At the r2SCAN level, Zn₂CdSeTe₂ [Cm, No. 8] shows a lowest optical phonon frequency at Γ (imaginary shown as negative) of 44.15 1/cm.

According to PBE, Ni₄YLuSi₄ [C2/m, No. 12] (remark: doubtful: it includes the strain energy of another functional's geometry) has a formation energy of -0.83 eV per atom.

At the LDA level, ordered In₀.₇₅Ga₀.₂₅Se [P3m1, No. 156] (remark: doubtful: it includes the strain energy of another functional's geometry) shows a formation energy of -0.47 eV per atom.

According to PBE, rock salt scandium antimonide [Fm3̄m, No. 225] has an average volume per atom of 25.4 Å³/atom. Measurements on ScSb (Fm-3m) find a volume of 25.14 Å³/atom (diffraction).

At the PET-OMat-S (machine-learned potential) level, Sn₄Cu₃Au₄Pd [C2/m, No. 12] shows an average volume per atom of 18.9 Å³/atom.

According to r2SCAN, AuMnK₄O₅ [Cmcm, No. 63] has a largest local spin magnetic moment μ_spin of 3.600 μB.

According to AM05, Pt₂WTaTe₈ [P2/m, No. 10] has a N(E) within ~0.4 eV of EF of 0.581 states/eV per atom.

According to GW (G0W0 from PBE), BiSbSeTe₂ [R3m, No. 160] (+3.6% equibiaxial strain in (0001)) (remark: doubtful: the step to a band edge, which was taken from another method's bands, may not hold here) has a calculated bandgap energy of 0.00 eV.

At the PET-OMat-S (machine-learned potential) level, Co2Ni3Cu2 [Cm] (-1.6% uniaxial strain along [001]) shows an average volume per atom of 11.0 Å³/atom.

According to MEAM (force field), Mg₇Li [P6̄m2, No. 187] (-0.5% equibiaxial strain in (0001)) (remark: without LO-TO splitting) has a highest phonon wavenumber at q = 0 (without LO–TO splitting) of 249 1/cm.

At the SCAN level, MnMgS₂ [Cm, No. 8] (remark: not the ground state) shows a calculated bandgap energy of 1.19 eV.

According to AM05, α-ditungsten carbide [P3̄m1, No. 164] has a N(E) within ~0.2 eV of EF of 0.458 states/eV per atom and a mean Fermi velocity ⟨vF⟩ of 6.954 10⁵ m/s.

According to PBEsol, ordered W₀.₅Mo₀.₅O₃ [P4cc, No. 103] ((100) biaxial strain, ε∥ = -1.5%, ε⊥ = 0) (remark: doubtful) has a shortest W nearest-neighbour distance of 1.755 Å.

At the optB86b-vdW level, silicon dicarbide (SiC₂) [P3̄m1, No. 164] shows an average volume per atom of 9.2 Å³/atom.

According to r2SCAN, rock-salt LaS [Fm-3m] has a N(E) within ~0.2 eV of EF of 0.551 states/eV per atom, a mean Fermi velocity ⟨vF⟩ of 7.278 10⁵ m/s, an arithmetic mean of the Voigt and Reuss shear moduli of 42.49 GPa, a Hill-averaged Young's modulus of 109.2 GPa, an elastic tensor component C11 of 201.3 GPa and an elastic tensor component C12 of 26.16 GPa.

At the r2SCAN+D3(BJ) level, ordered HgS₀.₇₅Te₀.₂₅ [P3m1, No. 156] shows an average volume per atom of 28.0 Å³/atom.